{"compound": "GeSi₂", "space_group": "P3m1, #156", "system": "under biaxial strain of -0.8% in the (112̄0) plane", "method": "Tersoff (force field)", "remark": "without LO-TO splitting", "ω_max(Γ) [cm-1]": 523}
{"compound": "CaCdSn₂", "space_group": "P4/mmm, #123", "system": "under biaxial strain of +2.4% in the (001) plane", "method": "PET-OMat-S (machine-learned potential)", "remark": "without LO-TO splitting", "ω_max(Γ) [cm-1]": 182}
{"compound": "Co₂PtNi", "space_group": "P4/mmm, #123", "method": "EAM (force field)", "remark": "without LO-TO splitting", "ω_max(Γ) [cm-1]": 282}
{"compound": "GaYN2", "space_group": "P-6m2", "method": "PBE", "remark": "without LO-TO splitting", "ω_max(Γ) [cm-1]": 584}
{"compound": "Ga₆P₅As", "space_group": "Cm, #8", "method": "GFN1-xTB (tight binding)", "remark": "without LO-TO splitting", "ω_max(Γ) [cm-1]": 333}
{"compound": "B2 YZn", "space_group": "Pm-3m", "method": "PET-MAD-S 1.6 (machine-learned potential)", "remark": "without LO-TO splitting", "ω_max(Γ) [cm-1]": 143}
{"compound": "HfNb₂TiO₈", "space_group": "Pm, #6", "method": "SevenNet-0 (machine-learned potential)", "remark": "without LO-TO splitting", "ω_max(Γ) [cm-1]": 656}
{"compound": "KLaZr₂O₆", "space_group": "P4/mmm, #123", "system": "lattice fixed to that of KLaTi₂O₆", "method": "MACE-MPA-0 (machine-learned potential)", "remark": "without LO-TO splitting", "ω_max(Γ) [cm-1]": 1026}
{"compound": "GaIn₂SbAs₂", "space_group": "I4̄m2, #119", "method": "PBE+D4", "remark": "without LO-TO splitting", "ω_max(Γ) [cm-1]": 237}
{"compound": "diaspore-type HScO₂", "method": "PBEsol", "remark": "without LO-TO splitting", "ω_max(Γ) [cm-1]": 2898}
{"compound": "K2Mg2PSb", "space_group": "P3m1", "method": "PET-MAD-S 1.6 (machine-learned potential)", "remark": "without LO-TO splitting", "ω_max(Γ) [cm-1]": 315}
{"compound": "GdLuO₃", "space_group": "P3m1, #156", "method": "MACE-MPA-0 (machine-learned potential)", "remark": "without LO-TO splitting", "ω_max(Γ) [cm-1]": 491}
{"compound": "copper(I) gallium oxide (CuGaO₂)", "space_group": "P3m1, #156", "method": "MACE-MPA-0 (machine-learned potential)", "remark": "without LO-TO splitting", "ω_max(Γ) [cm-1]": 556, "experiment": "CuGaO2 (rhombohedral delafossite, R-3m): highest zone-centre phonon = 729 cm⁻¹ (Raman spectroscopy)"}
{"compound": "Zn3SeTe2", "space_group": "P3m1", "method": "PET-OMat-S+D3(BJ) (machine-learned potential)", "remark": "without LO-TO splitting", "ω_max(Γ) [cm-1]": 230}
{"compound": "GeSi₃", "space_group": "P4̄m2, #115", "system": "under biaxial strain of +1% in the (100) plane", "method": "PBE", "remark": "without LO-TO splitting", "ω_max(Γ) [cm-1]": 473, "experiment": "Si0.75Ge0.25 (diamond-type random alloy, Fd-3m): highest zone-centre phonon = 502 cm⁻¹ (film, 300 K, Raman scattering)"}
{"compound": "In₂Ga₅AlP₈", "space_group": "P3m1, #156", "method": "PET-OMAD-S (machine-learned potential)", "remark": "without LO-TO splitting", "ω_max(Γ) [cm-1]": 433}
{"compound": "titanium disulphide (TiS₂)", "space_group": "P3̄m1, #164", "system": "under biaxial strain of -1.2% in the (0001) plane", "method": "GFN1-xTB (tight binding)", "remark": "doubtful: it relaxed to a cell whose proportions differ from the given one's by over 8%; without LO-TO splitting", "ω_max(Γ) [cm-1]": 316}
{"compound": "HfV3O8", "space_group": "P2/m", "method": "PET-OMat-S (machine-learned potential)", "remark": "without LO-TO splitting", "ω_max(Γ) [cm-1]": 783}
{"compound": "CaAl2ZrO6", "space_group": "R32", "method": "SevenNet-0+D3(BJ) (machine-learned potential)", "remark": "without LO-TO splitting", "ω_max(Γ) [cm-1]": 795}
{"compound": "CsNaSe", "space_group": "F4̄3m, #216", "method": "SCAN", "remark": "without LO-TO splitting", "ω_max(Γ) [cm-1]": 113}
{"compound": "BiSbTe₃", "system": "two-dimensional structure, biaxial in-plane strain ε = -0.5%", "method": "MACE-MPA-0+D3(BJ) (machine-learned potential)", "remark": "without LO-TO splitting", "ω_max(Γ) [cm-1]": 183}
{"compound": "GeYSbS₄", "space_group": "I4̄m2, #119", "method": "PET-MAD-S 1.6 (machine-learned potential)", "remark": "without LO-TO splitting", "ω_max(Γ) [cm-1]": 257}
{"compound": "NbMoS4", "space_group": "P-6m2", "system": "+3% biaxial strain in the (0001) plane", "method": "GFN1-xTB (tight binding)", "remark": "without LO-TO splitting", "ω_max(Γ) [cm-1]": 381}
{"compound": "HfSiC₂", "space_group": "P6₃mc, #186", "system": "lattice fixed to that of TiSiC₂", "method": "PBEsol", "remark": "without LO-TO splitting", "ω_max(Γ) [cm-1]": 946}